Computed values

intermetallic Hf₄Tl₃ (No. 191) / DFT-PBEsol / volume 21.7 Å³/atom
KLaTi₂O₆ (potassium lanthanum titanium oxide) (No. 38), substitutional phosphorus on the oxygen site (site 1 of 3), 8.33% P substitution / B3LYP (remark: doubtful) / net spin moment of the cell 0.500 μB / largest spin moment on one atom 0.186 μB
Nb1 P1 S1 (No. 71), neutral lithium interstitial, 30 atoms per supercell / DFT-PBE / density of states within about 0.4 eV of the Fermi level 0.511 states/eV per atom
rock-salt NiO (001) surface, 10.2 Å thick film / PET-OMAD-S (machine-learned potential) / surface energy 0.45 J/m2
Sc3Ga2N5 (C2/m) / PET-OMat-S (machine-learned potential) / lowest optical phonon at the zone centre (negative if imaginary) -52.21 cm⁻¹
intermetallic V₂MoRu (No. 225), neutral vacancy on the molybdenum sublattice, 32 atoms per supercell / DFT (LDA) / density of states within about 0.4 eV of the Fermi level 0.696 states/eV per atom
Nb₂WVO₈ (niobium tungsten vanadium oxide) (No. 35), (010) surface, 6.8 Å thick film / DFT-r2SCAN (remark: not the ground state) / magnetic moment 0.25 μB/atom
alpha-GeSe (No. 62), 2D sheet, layer count 1 / rev-vdW-DF2 / theoretical band gap 1.15 eV [observed: GeSe (Pnma): band gap 1.26 eV (nanostructure, 4 layers, diffuse reflectance)]
Nb₂CIn MAX phase (No. 194), substitutional titanium on the niobium site, 1 of 16 replaced / DFT-PBEsol / density of states within about 0.4 eV of the Fermi level 0.431 states/eV per atom
NaSi₂ (sodium silicide) (No. 213), neutral vacancy on the sodium sublattice, in the sodium-rich limit, using a cell of 24 atoms / DFT-r2SCAN / formation energy 1.98 eV
LiNbO3-type MgSiO₃, substitutional fluorine on the oxygen site, 1 of 24 replaced / DFT-PBE / substitution energy 2.50 eV
NaY2ScS4 (C2/m), (010) surface, 3.9 Å film / DFT-r2SCAN / work function 2.41 eV
WMoS4 (P-6m2), In substituting for Mo, 1 in 4 / GFN1-xTB (tight binding) (remark: doubtful: it relaxed to a cell whose proportions differ from the given one's by over 8%) / theoretical widest gap near the Fermi level 0.750 eV / theoretical gap between filled and empty levels 0.000 eV [observed: undoped WMoS4 (alloy, P63/mmc): band gap 1.4 eV (photoluminescence at ambient conditions)]
trigonal Te (No. 152) / HSE06+D3(BJ) / theoretical band gap 0.61 eV [observed: band gap 0.33 eV]
O4 Si1 Ti1 (No. 5) / r2SCAN+SOC / shear modulus (Hill average) 16.12 GPa / Young's modulus (Hill average) 34.69 GPa / Poisson's ratio (Hill average) 0.076 / longitudinal speed of sound in a polycrystal 3.984 km/s / transverse speed of sound in a polycrystal 2.698 km/s / elastic Debye temperature 337.6 K
ordered Zr₀.₇₅Hf₀.₂₅Se₂ (No. 25), 2D sheet, layer count 1 / HSE06@PBE (remark: doubtful) / ionization potential 6.31 eV